{"compound": "As2Sc3W3", "space_group": "Amm2", "system": "at 2 GPa", "method": "PBE", "mean density of states in a window of roughly ±0.2 eV centred on E_F [states/eV per atom]": 0.853}
{"compound": "HfNbCN", "space_group": "R3m", "system": "-0.5% uniaxial strain along [0001]", "method": "RPBE", "mean density of states in a window of roughly ±0.2 eV centred on E_F [states/eV per atom]": 0.346, "⟨v_F⟩ [10⁵ m/s]": 6.405, "elastic strain energy [meV/atom]": 0.401, "uniaxial tensile stress (negative in compression) [GPa]": -1.935}
{"compound": "CoCuNi", "space_group": "P3m1", "method": "LDA", "mean density of states in a window of roughly ±0.2 eV centred on E_F [states/eV per atom]": 1.125, "⟨v_F⟩ [10⁵ m/s]": 2.922, "spin polarisation near the Fermi level [%]": -68.56, "maximum spin magnetic moment on a single atom [μ_B]": 1.690}
{"compound": "B2Co2FeNi", "space_group": "Fmm2", "system": "-2% biaxial strain in the (100) plane", "method": "WC", "mean density of states in a window of roughly ±0.2 eV centred on E_F [states/eV per atom]": 0.946, "spin polarisation near the Fermi level [%]": -49.20, "maximum spin magnetic moment on a single atom [μ_B]": 1.953}
{"compound": "rock-salt niobium(IV) carbide", "space_group": "Fm-3m", "method": "LDA", "mean density of states in a window of roughly ±0.2 eV centred on E_F [states/eV per atom]": 0.373, "⟨v_F⟩ [10⁵ m/s]": 7.990}
{"compound": "HfSi", "space_group": "Cmmm", "method": "revPBE", "mean density of states in a window of roughly ±0.2 eV centred on E_F [states/eV per atom]": 0.477}
{"compound": "C2TaW", "space_group": "R-3m", "system": "+1.2% uniaxial strain along [1-100]", "method": "rev-vdW-DF2", "remark": "doubtful: the k-mesh, or the interpolation on it, may be too coarse", "mean density of states in a window of roughly ±0.2 eV centred on E_F [states/eV per atom]": 0.381}
{"compound": "metallic rhodium (Rh)", "space_group": "Fm-3m", "system": "at 6 GPa", "method": "r2SCAN", "mean density of states in a window of roughly ±0.2 eV centred on E_F [states/eV per atom]": 1.165, "⟨v_F⟩ [10⁵ m/s]": 6.719}
{"compound": "PtRu", "space_group": "R-3m", "system": "+1% biaxial strain in the (0001) plane", "method": "AM05", "mean density of states in a window of roughly ±0.2 eV centred on E_F [states/eV per atom]": 1.352, "⟨v_F⟩ [10⁵ m/s]": 4.554, "elastic strain energy [meV/atom]": 5.413, "mean biaxial stress (tension positive) [GPa]": 6.300}
{"compound": "CuLi2N", "space_group": "P3m1", "method": "r2SCAN", "mean density of states in a window of roughly ±0.2 eV centred on E_F [states/eV per atom]": 0.089}
{"compound": "AuPt", "space_group": "P-6m2", "method": "RPBE", "mean density of states in a window of roughly ±0.2 eV centred on E_F [states/eV per atom]": 0.540, "⟨v_F⟩ [10⁵ m/s]": 6.850, "shear modulus (VRH average) [GPa]": 50.68, "Young's modulus (Voigt–Reuss–Hill average) [GPa]": 138.9, "energy relative to the CuPt-type phase [meV/atom]": 14.14, "ν (Hill average)": 0.370}
{"compound": "SnSi3C2Ge2", "space_group": "Amm2", "method": "r2SCAN", "mean density of states in a window of roughly ±0.2 eV centred on E_F [states/eV per atom]": 0.194}
{"compound": "BrIn2Sb", "space_group": "P-6m2", "method": "LDA", "mean density of states in a window of roughly ±0.2 eV centred on E_F [states/eV per atom]": 0.298}
{"compound": "hafnium mononitride (HfN)", "space_group": "P63/mmc", "system": "+0.8% uniaxial strain along [0001]", "method": "PBE", "mean density of states in a window of roughly ±0.2 eV centred on E_F [states/eV per atom]": 0.275, "elastic strain energy [meV/atom]": 1.096, "uniaxial tensile stress (negative in compression) [GPa]": 4.102}
{"compound": "Al2CoRu", "space_group": "P4/mmm", "system": "-1% uniaxial strain along [110]", "method": "PBE", "mean density of states in a window of roughly ±0.2 eV centred on E_F [states/eV per atom]": 0.562, "⟨v_F⟩ [10⁵ m/s]": 4.239}
{"compound": "L12 Al3Li", "system": "+4.5% shear strain between [001] and [110]", "method": "r2SCAN+D3(BJ)-ATM", "mean density of states in a window of roughly ±0.2 eV centred on E_F [states/eV per atom]": 0.293, "⟨v_F⟩ [10⁵ m/s]": 12.25, "elastic strain energy [meV/atom]": 5.538, "shear stress [GPa]": 2.464}
{"compound": "NiPtCuAl", "space_group": "F-43m", "method": "WC", "mean density of states in a window of roughly ±0.2 eV centred on E_F [states/eV per atom]": 0.502, "⟨v_F⟩ [10⁵ m/s]": 6.394}
{"compound": "CaPd4Sb2Zr", "space_group": "R-3m", "system": "at 2 GPa", "method": "PBEsol", "mean density of states in a window of roughly ±0.2 eV centred on E_F [states/eV per atom]": 0.250}
{"compound": "GeNi3PtSi3", "space_group": "Pm", "system": "+3% uniaxial strain along [100], other dimensions held", "method": "PBE", "mean density of states in a window of roughly ±0.2 eV centred on E_F [states/eV per atom]": 0.315}
{"compound": "Bi2FeAlO6", "space_group": "P4/mmm", "system": "at 3 GPa", "method": "PBE", "mean density of states in a window of roughly ±0.2 eV centred on E_F [states/eV per atom]": 0.314, "spin polarisation near the Fermi level [%]": -57.72}
{"compound": "Cs2CuF6", "space_group": "Fm-3m", "method": "r2SCAN+D3(BJ)", "mean density of states in a window of roughly ±0.2 eV centred on E_F [states/eV per atom]": 0.606, "spin polarisation near the Fermi level [%]": 100, "maximum spin magnetic moment on a single atom [μ_B]": 0.589}
{"compound": "Be", "space_group": "P63/mmc", "method": "PBEsol", "remark": "doubtful", "mean density of states in a window of roughly ±0.2 eV centred on E_F [states/eV per atom]": 0.059}
{"compound": "Se4Te2Zr3", "space_group": "P-3m1", "method": "LAK", "mean density of states in a window of roughly ±0.2 eV centred on E_F [states/eV per atom]": 0.198}
{"compound": "Pt2Rh", "space_group": "P-3m1", "method": "PBEsol", "mean density of states in a window of roughly ±0.2 eV centred on E_F [states/eV per atom]": 1.805, "⟨v_F⟩ [10⁵ m/s]": 3.728, "unscreened plasma energy averaged over polarisation directions [eV]": 8.180, "Drude ħω_p (ab-plane component) [eV]": 8.296, "c-axis unscreened plasma energy [eV]": 7.941, "product of resistivity and electron mean free path, averaged over directions [10⁻¹⁶ Ω m²]": 3.553}
{"compound": "C4Nb2TaV", "space_group": "R3m", "method": "PBE", "mean density of states in a window of roughly ±0.2 eV centred on E_F [states/eV per atom]": 0.405}
{"compound": "HfSe4Ta", "space_group": "P-6m2", "system": "on the lattice of TaMoSe4", "method": "LDA", "mean density of states in a window of roughly ±0.2 eV centred on E_F [states/eV per atom]": 0.602}
{"compound": "Co2NiPtSi4", "space_group": "Pm", "system": "-3% biaxial strain in the (001) plane", "method": "WC", "mean density of states in a window of roughly ±0.2 eV centred on E_F [states/eV per atom]": 0.254}
{"compound": "iron platinum (FePt)", "space_group": "Pm-3m", "measured": "FePt (P4/mmm): ordered moment 2.8 μB (for Fe)", "method": "PBE", "remark": "not the ground state", "mean density of states in a window of roughly ±0.2 eV centred on E_F [states/eV per atom]": 1.339, "⟨v_F⟩ [10⁵ m/s]": 3.160, "spin polarisation near the Fermi level [%]": -81.86, "maximum spin magnetic moment on a single atom [μ_B]": 3.021}
{"compound": "C3GeSi3Sn", "space_group": "Cm", "system": "+0.5% biaxial strain in the (100) plane", "method": "PBE+D3(BJ)", "mean density of states in a window of roughly ±0.2 eV centred on E_F [states/eV per atom]": 0.098}
{"compound": "C4Nb3V", "space_group": "Pm-3m", "method": "WC", "mean density of states in a window of roughly ±0.2 eV centred on E_F [states/eV per atom]": 0.446}
{"compound": "bismuth-IV", "system": "+0.5% biaxial strain in the (001) plane", "method": "optB88-vdW", "mean density of states in a window of roughly ±0.2 eV centred on E_F [states/eV per atom]": 0.531}
{"compound": "GePd6Si2", "space_group": "P-6", "system": "at 3 GPa", "method": "PW91", "mean density of states in a window of roughly ±0.2 eV centred on E_F [states/eV per atom]": 0.241}